When strontium hafnium sulfide (SrHfS$_3$) (P3m1, trigonal) is calculated with LDA, the average volume per atom is 21.9 Å3/atom.

We ran LDA on Ge$_2$Ga$_2$Se$_5$ (P$\bar{3}$m1, trigonal) and found that its average volume per atom is 21.0 Å3/atom.

When cubic PbMoO$_3$ is calculated with SevenNet-l3i5 (machine-learned potential), the average volume per atom is 13.8 Å3/atom.

We ran rev-vdW-DF2 on AlTiGeN (P$\bar{6}$m2, hexagonal) (-3% equibiaxial strain in (0001)) and found that its average volume per atom is 15.6 Å3/atom.

We ran LDA on AuCu3-type ScGa$_3$ and found that its average volume per atom is 16.1 Å3/atom. As measured, ScGa3 (Pm-3m) has a volume of 17.17 Å³/atom (diffraction).

We ran PET-OMat-S (machine-learned potential) on Ti$_5$CN$_4$ (R$\bar{3}$m, rhombohedral) and found that its average volume per atom is 9.7 Å3/atom.

We ran PET-OMAD-S (machine-learned potential) on ScGaN2 (R-3m) and found that its average volume per atom is 10.3 Å3/atom.

When RuCoPtAg (Pmmm, orthorhombic) (at 4.5 GPa) is calculated with PBEsol, the average volume per atom is 13.7 Å3/atom.